Within DFT-r2SCAN, Zr at infinite dilution in ε-tungsten hemicarbide is found to have a dilute heat of solution of Zr of -1.34 eV, an E_sol(Zr) at the solubility limit of 0.31 eV and a Zr impurity relaxation volume Ω_rel of 4.7 Å^3.
Within DFT-HSE06, orthorhombic SrMgSi (space group Pnma) is found to have a calculated energy band gap of 0.36 eV.
cubic UNi4Pt (331) (space group F-43m) was studied in DFT-r2SCAN, where its surface energy per unit area equals 2.29 J m⁻².
Mo3I8 (space group P-3m1) was studied in r2SCAN+rVV10, where its formation enthalpy equals -0.24 eV per atom.
double perovskite barium manganese tungstate was studied in DFT-HSE06, where its formation enthalpy equals -2.62 eV per atom.
Within r2SCAN, against HSE06's band edges, the Ni interstitial in A-type dysprosium sesquioxide (remark: 4f levels left out) is found to have an E_C − E_D of 1.70 eV, an acceptor ionization energy of 4.49 eV and a deepest defect level measured from the nearest band edge of 2.86 eV.
Ca2Pt7AlAs3 (space group I-4m2) was studied in DFT-r2SCAN, where its γ (most stable face and termination) equals 1.04 J m⁻² and its work function Φ for the most stable facet and termination equals 4.60 eV.
orthorhombic Ti2Ni3Rh3 (space group Pmmm) was studied in DFT-r2SCAN, where its calculated energy band gap equals 0.00 eV.
Within r2SCAN+rVV10, InMoO4 (space group P2/c) is found to have a modulus of elasticity in shear of 65 GPa and an elastic modulus (E) of 174 GPa.
CdZn3O4 (space group Pmn21) was studied in DFT-HSE06, where its calculated energy band gap equals 1.99 eV. Experiment gives CdZn3O4 (alloy, P63mc) a band gap of 2.46 eV (film, near-band-edge luminescence).
Within r2SCAN+rVV10, rhombohedral MgSb2Te4 (space group R-3m) is found to have a modulus of elasticity in shear of 20 GPa and an elastic modulus (E) of 49 GPa.
monoclinic Hg2W2O7 (space group P2/c) was studied in DFT-HSE06, where its calculated energy band gap equals 3.12 eV.
wurtzite cadmium monosulfide (10-10) was studied in r2SCAN+rVV10, where its surface energy per unit area equals 0.54 J m⁻².
ScTa63N64 (space group Fm-3m) was studied in DFT-r2SCAN, where its formation enthalpy equals -1.01 eV per atom.
monoclinic RuMo17N36 (space group Cm) was studied in DFT-r2SCAN, where its net magnetization equals 0.00 μB per atom.
monoclinic La16OsO16Se3S8 (space group Cm) was studied in DFT-r2SCAN, where its modulus of elasticity in shear equals 34 GPa and its elastic modulus (E) equals 89 GPa.